compound & symmetry & case & method & remark & result & lab value \\
\hline
Ta$_9$Au$_2$ & P4/nmm, No. 129 & - & DFT (r2SCAN) & - & density 17.15 g/cm3; decomposition energy (negative if stable) 33 meV atom⁻¹; E$_{coh}$ 7.13 eV atom⁻¹; D(E$_F$) 0.83 per eV per atom & - \\
Sc$_3$Pb$_2$N$_2$ (0001) surface & R$\bar{3}$m, No. 166 & - & DFT (r2SCAN) & - & surface energy σ 0.10 J/m² & - \\
CsSn7Se8S6 & R-3 & - & r²SCAN+rVV10 & - & ΔH$_f$ -0.54 eV atom⁻¹ & - \\
Mn$_3$Ir$_5$ & Cmmm, No. 65 & - & DFT (r2SCAN) & - & current spin polarisation (positive for majority spin) 16 %; smallest unscreened plasma frequency for any polarisation direction 4.30 eV; maximum plasma frequency over all directions 4.97 eV; ρλ 9.9 10⁻¹⁶ Ω m²; ρλ along the best axis 8.5 10⁻¹⁶ Ω m²; resistivity times electron mean free path along the axis where the product is largest 11.7 10⁻¹⁶ Ω m² & - \\
Ta$_3$Be$_2$Si (100) surface & Fddd, No. 70 & - & DFT (r2SCAN) & - & surface energy σ 2.97 J/m² & - \\
Nb12O29 & C2/m & (20-1) surface & DFT (r2SCAN) & - & surface energy σ 0.79 J/m² & - \\
β-Ge$_3$N$_4$ & P6$_3$/m, No. 176 & - & hybrid DFT (HSE06) & - & volume per atom 12.3 A^3/atom & - \\
Ti4Ta2Sn3C4 & P-6m2 & - & DFT (r2SCAN) & - & bulk modulus B$_0$ 158 GPa & - \\
cubic GeTe & Fm$\bar{3}$m, No. 225 & - & optB86b-vdW & - & volume per atom 26.6 A^3/atom & volume = 27.16 Å³/atom (diffraction) \\
NaBa$_4$Lu$_3$H$_6$O$_6$ & P2$_1$/c, No. 14 & - & DFT (r2SCAN) & - & ΔH$_f$ -2.13 eV atom⁻¹ & - \\
Ti$_5$NbN$_4$ & Pmmm, No. 47 & - & DFT (r2SCAN) & the magnetic order is undecided & magnetic moment 0.04 μ_B/atom & - \\
TlBiS$_2$ & R$\bar{3}$m, No. 166 & - & HSEsol & - & volume per atom 26.2 A^3/atom & volume = 26.59 Å³/atom (295 K, diffraction) \\
CuHgBe$_2$InTe$_5$ & C222$_1$, No. 20 & copper vacancy defect & a hydrogen-like model (on r²SCAN's band mass) & a hydrogen-like estimate & acceptor level above the VBM 0.03 eV; depth of the defect's deepest level from the nearer band edge 0.03 eV & - \\
Sc$_3$Hf$_2$B$_4$C$_2$H$_2$ & R$\bar{3}$m, No. 166 & - & DFT (r2SCAN) & - & ΔH$_f$ -0.89 eV atom⁻¹ & - \\
Ba$_3$Cu$_2$O$_6$ & I4/mmm, No. 139 & - & DFT (r2SCAN) & - & volume per atom 15.2 A^3/atom & - \\
Ba$_{26}$TmO$_{26}$N & Fm$\bar{3}$m, No. 225 & - & DFT (PBEsol) & 4f moments left out & magnetic moment 0.00 μ_B/atom & - \\